MgHgSe2 (R3m), on the lattice of MgHgS2 by PBE0@PBE -> theoretical electronic band gap 2.09 eV
silver niobate (AgNbO$_3$) (Cmcm, no. 63), under uniaxial strain of -1% in the [001] direction by DFT (PBEsol) -> cell volume per atom 11.8 Å³/atom; vs measured: unstrained AgNbO3 (Pbcm): volume = 12.15 Å³/atom (292 K, diffraction)
Bi$_2$YO$_4$Cl (P4/mmm, no. 123), under uniaxial strain of +0.75% in the [001] direction by DFT (PBE) -> lattice parameter a 3.893 Å, lattice constant c 9.153 Å, ρ 7.260 g/cc, mean nearest-neighbour distance 2.416 Å, shortest Bi–neighbor distance in the first coordination shell 2.251 Å, largest Bi–ligand distance in the first coordination shell 2.251 Å; vs measured: unstrained Bi2YO4Cl (P4/mmm): a = 3.849, c = 8.885 Å (diffraction)
Al$_3$YLa$_2$O$_9$ (Cmmm, no. 65), under biaxial strain of +2.4% in the (001) plane by DFT (PBEsol) -> lattice parameter a 5.420 Å, b-axis lattice constant 16.24 Å, lattice constant c 3.681 Å, ρ 6.064 g/cc, mean nearest-neighbour distance 2.033 Å, shortest Al–neighbor distance in the first coordination shell 1.840 Å
Al$_4$Zn$_3$Mg$_3$N$_8$ (C2, no. 5) by r2SCAN meta-GGA -> conduction-band effective mass 0.24 m_0
NbTiO$_4$ (Pca2$_1$, no. 29), under biaxial strain of -1.2% in the (100) plane by DFT (PBE) (remark: doubtful) -> density of states within about 0.4 eV of the Fermi energy 0.519 states/eV per atom, spin polarisation in the vicinity of the Fermi level 40.35 %
Sn$_2$PdAu (P$\bar{3}$m1, no. 164) by DFT (PBE) -> cell volume per atom 22.5 Å³/atom
FeCo3B4 (Pm) by PET-OMat-S (machine-learned potential) -> lowest ω$_{opt}$(Γ) (< 0 if imaginary) 184.3 1/cm
YBaAs (I4/mmm, no. 139), under biaxial strain of +2% in the (110) plane by DFT (PBE) -> ε$_⊥$ (normal to the (110) plane) -0.747 %
HfTi2N3 (C2/c) by PET-OMat-S (machine-learned potential) -> K$_0$ 254 GPa
ZnCdTe$_2$ (P3m1, no. 156), under uniaxial strain of -0.75% in the [11$\bar{2}$0] direction by PET-MAD-S 1.6 (machine-learned potential) (remark: without LO-TO splitting) -> ω$_{max}$(Γ) 175 1/cm
MgZnO2 (Pmn21) by DFT-LDA -> G$_H$ 41.68 GPa, Hill-averaged Young's modulus 114.1 GPa
Ce3ZrO8 (P4/mmm) by MACE-MPA-0+D3(BJ) (machine-learned potential) (remark: without LO-TO splitting) -> ω$_{max}$(Γ) 602 1/cm
Ni3N (P6322) by r2SCAN meta-GGA -> density of states within about 0.2 eV of the Fermi energy 0.556 states/eV per atom
4H-silicon carbide (P6$_3$mc, no. 186), under biaxial strain of -1.5% in the (0001) plane by DFT-LDA -> strain energy 9.435 meV per atom, average in-plane stress (σ$_{xx}$ + σ$_{yy}$)/2 (tensile > 0) -9.862 GPa
ZnHgCd$_2$S$_4$ (P3m1, no. 156), P3m1-ordered, unlike-pair fraction 40% by Stillinger-Weber (force field) -> cell volume per atom 23.5 Å³/atom
1T-SnSe2 (P-3m1), -2% biaxial strain in the (0001) plane by PBE+D3(BJ) -> lattice parameter a 3.758 Å, lattice constant c 6.123 Å, ρ 6.135 g/cc, mean nearest-neighbour distance 2.706 Å, shortest Sn–neighbor distance in the first coordination shell 2.706 Å, largest Sn–ligand distance in the first coordination shell 2.706 Å; vs measured: unstrained SnSe2 (P-3m1): a = 3.808, c = 6.129 Å (powder X-ray diffraction); unstrained SnSe2 (trigonal, P-3m1): density = 6.01 g/cm³
Al$_4$P$_2$AsSb (Pmm2, no. 25), under uniaxial strain of +2% in the [010] direction by PBE+D3 -> cell volume per atom 23.5 Å³/atom
AlAu$_2$Mg (P6$_3$/mmc, no. 194), -3% uniaxial deformation along [0001], cell otherwise fixed by DFT (PBE) -> mean nearest-neighbour distance 2.696 Å, shortest Au–neighbor distance in the first coordination shell 2.649 Å, largest Au–ligand distance in the first coordination shell 2.932 Å
Na2TaNbO6 (Fm-3m), +2% uniaxial strain along [110], other dimensions held by DFT (PBEsol) (remark: doubtful) -> hole effective mass (harmonic mean over directions) 1.627 m_0
GeSi5 (P3m1), at 4 GPa by GW (G0W0@PBE) -> theoretical electronic band gap 0.92 eV
Pa$_3$Sb$_4$ (I$\bar{4}$3d, no. 220), under uniaxial strain of -0.5% in the [110] direction by MACE-MPA-0 (machine-learned potential) -> strain energy 0.213 meV per atom, applied uniaxial stress (σ > 0 for tension) -0.510 GPa
ordered InGa$_{0.5}$Al$_{0.5}$S$_{3}$ (No. 187) by r2SCAN meta-GGA -> θ$_D$ from the mean sound velocity 341.9 K
Bi$_4$SbO$_4$I (C2/m, no. 12) by HSE06+D3(BJ)-ATM -> theoretical electronic band gap 0.00 eV
ScGa4Al3N8 (Pm) by r2SCAN meta-GGA -> hole effective mass (harmonic mean over directions) 0.758 m_0
hafnium diboride (HfB$_2$) (P6/mmm, no. 191), in the NbB$_2$ lattice by RPBE -> density of states within about 0.2 eV of the Fermi energy 0.093 states/eV per atom
bcc potassium, under 4 GPa by revPBE -> cell volume per atom 48.2 Å³/atom; vs measured: K (Im-3m) at ambient pressure: volume = 71.77 Å³/atom (66 K, diffraction)
AgAl (P-6m2), -0.8% biaxial strain in the (0001) plane by PW91 -> density of states within about 0.2 eV of the Fermi energy 0.259 states/eV per atom, average Fermi velocity 10.16 10⁵ m/s, strain energy 0.544 meV per atom, average in-plane stress (σ$_{xx}$ + σ$_{yy}$)/2 (tensile > 0) -0.914 GPa
WMoN2 (P-3m1) by PET-OMat-S (machine-learned potential) -> heat of formation -0.38 eV atom⁻¹
Sn$_4$Si$_4$C$_5$Ge$_3$ (P3m1, no. 156) by rev-vdW-DF2 -> lattice parameter a 3.280 Å, lattice constant c 29.09 Å, ρ 5.300 g/cc, mean nearest-neighbour distance 2.222 Å
trigonal GST-147, (0001)-plane biaxial strain: +2%, cell clamped out of plane by HSE06@PBE (remark: doubtful: the step to a band edge, which was taken from another method's bands, may not hold here) -> theoretical electronic band gap 0.26 eV; vs measured: GeSb4Te7 (amorphous): optical gap = 0.5 eV (film, optical transmission)
Zn$_2$Ca (P6/mmm, no. 191), under biaxial strain of +1% in the (0001) plane by MACE-MPA-0 (machine-learned potential) -> strain energy 1.185 meV per atom, average in-plane stress (σ$_{xx}$ + σ$_{yy}$)/2 (tensile > 0) 0.859 GPa